Computed values

vdW-DF-cx gives olivine-type cadmium orthogermanate a volume of 13.7 Å³/atom. In experiments on Cd2GeO4 (Pnma), the volume is 13.54 Å³/atom (diffraction).
OFR2 gives tetragonal Tl6SI4 (space group P4/mnc) a volume of 36.3 Å³/atom. Measurements on Tl6SI4 (P4/mnc) find a volume of 36.69 Å³/atom (293 K, diffraction).
vdW-DF-cx gives Ir3Ge7-type trimolybdenum heptaantimonide a volume of 21.9 Å³/atom.
HSE06 hybrid DFT gives C14 ScOs2 a volume of 16.4 Å³/atom.
BLYP gives tetragonal K2ZnSn2Se6 (space group P4/ncc) (remark: it relaxed far from the starting structure) a volume of 35.9 Å³/atom. Experiment gives K2ZnSn2Se6 (P4/ncc) a volume of 29.55 Å³/atom (293 K, diffraction).
MS2 gives chalcopyrite magnesium silicon diphosphide a volume of 20.7 Å³/atom. In experiments on MgSiP2 (I-42d), the volume is 20.65 Å³/atom (diffraction).
PBE0 gives hexagonal La3CuGeSe7 (space group P63) a volume of 25.8 Å³/atom. In the lab, it shows a volume of 25.46 Å³/atom (diffraction).
r2SCAN-L predicts that Ba2ZrS4 (space group I4/mmm) has a volume of 27.8 Å³/atom.
optB86b-vdW gives strontianite (strontium carbonate) a volume of 12.8 Å³/atom. In experiments on it, the volume is 12.76 Å³/atom (diffraction).
PBE+D3 predicts that K2Ca(CO3)2 (space group R-3m) has a volume of 13.9 Å³/atom. Measurements on it find a volume of 13.83 Å³/atom (diffraction).
revPBE+D3 predicts that tetragonal lanthanum oxide chloride (space group P4/nmm) has a volume of 19.3 Å³/atom. Experiment gives it a volume of 19.47 Å³/atom (293 K, diffraction).
vdW-DF-cx predicts that monoclinic dimercury sulfate (space group P2/c) has a volume of 16.9 Å³/atom. As measured, it has a volume of 16.59 Å³/atom (295 K, diffraction).